Calculated properties

When Ca3WO6 (P21/c) is measured, the volume is 12.91 Å³/atom (diffraction). According to r²SCAN, Ca3WO6 (P21/c) has a volume per atom of 13.0 Å³/atom.
At the r²SCAN level, Ba4SbTe2F (I4/mmm) shows a volume per atom of 40.9 Å³/atom.
At the GGA-PBEsol level, Ca2MoAgO6 (C2/m) shows a volume per atom of 12.8 Å³/atom.
According to GGA-PBEsol, SrZrP2O8 (P-3m1) has a volume per atom of 14.0 Å³/atom.